Simulation summary

When Ag1 Ir1 W2 (Pmm2, #25) is calculated with DFT (PBEsol), the Poisson's ratio (Hill average) is 0.305, the longitudinal speed of sound in a polycrystal is 5.067 km/s, the transverse speed of sound in a polycrystal is 2.685 km/s and the elastic Debye temperature is 361.1 K. In experiments on KBr (Fm-3m) at ambient pressure, the longitudinal speed of sound is 3.08 km/s (298 K), the transverse speed of sound is 1.7 km/s (at 298 K) and the Debye temperature is 185 K (calorimetric). In experiments on KBr (rocksalt, Fm-3m) at ambient pressure, the Poisson's ratio is 0.3. We ran DFT (PBEsol) on rock-salt KBr (Fm-3m) (at 1.5 GPa) and found that its Poisson's ratio (Hill average) is 0.318, its longitudinal speed of sound in a polycrystal is 3.395 km/s, its transverse speed of sound in a polycrystal is 1.752 km/s and its elastic Debye temperature is 183.0 K. We ran DFT (PBEsol) on antifluorite Rb2S (at 6 GPa) and found that its Poisson's ratio (Hill average) is 0.426, its longitudinal speed of sound in a polycrystal is 3.680 km/s, its transverse speed of sound in a polycrystal is 1.317 km/s and its elastic Debye temperature is 142.7 K. Experiment gives ZnS (F-43m) a Poisson's ratio of 0.31 (sphalerite, isotropic polycrystal average), a longitudinal speed of sound of 5.38 km/s (sphalerite, isotropic polycrystal average), a transverse speed of sound of 2.78 km/s (from the shear modulus and density) and a Debye temperature of 315 K (cubic, 300 K). We ran DFT-LDA on zinc-blende ZnS (F-43m, #216) and found that its Poisson's ratio (Hill average) is 0.315, its longitudinal speed of sound in a polycrystal is 5.601 km/s, its transverse speed of sound in a polycrystal is 2.913 km/s and its elastic Debye temperature is 366.6 K. When zinc-blende BeS (F-43m) is calculated with DFT (PBEsol), the Poisson's ratio (Hill average) is 0.223, the longitudinal speed of sound in a polycrystal is 8.782 km/s, the transverse speed of sound in a polycrystal is 5.243 km/s and the elastic Debye temperature is 714.4 K. Experiment gives RbF (Fm-3m) a Poisson's ratio of 0.299 (NaCl structure, polycrystal, 298 K, Voigt-Reuss-Hill average of single-crystal constants, from single-crystal elastic constants), a longitudinal speed of sound of 3.42 km/s (rock salt, polycrystal), a transverse speed of sound of 1.82 km/s (rock salt, polycrystal) and a Debye temperature of 212 K (NaCl structure, 298 K, from elastic constants, from room-temperature elastic constants). We ran DFT (PBEsol) on rock-salt RbF (Fm-3m, #225) and found that its Poisson's ratio (Hill average) is 0.286, its longitudinal speed of sound in a polycrystal is 3.502 km/s, its transverse speed of sound in a polycrystal is 1.917 km/s and its elastic Debye temperature is 226.9 K. In experiments on AlNi (Pm-3m), the Poisson's ratio is 0.313 (polycrystal, 295 K). We ran DFT (PBEsol) on B2 AlNi (Pm-3m) and found that its Poisson's ratio (Hill average) is 0.301, its longitudinal speed of sound in a polycrystal is 6.788 km/s, its transverse speed of sound in a polycrystal is 3.619 km/s and its elastic Debye temperature is 529.9 K. Measurements on Au2Bi (cubic Laves phase, Fd-3m) at ambient pressure find a Debye temperature of 153 K (single crystal, calorimetric, low-temperature heat capacity). When cubic Laves phase Au2Bi (at 4 GPa) is calculated with DFT (PBEsol), the Poisson's ratio (Hill average) is 0.390, the longitudinal speed of sound in a polycrystal is 3.392 km/s, the transverse speed of sound in a polycrystal is 1.438 km/s and the elastic Debye temperature is 177.6 K.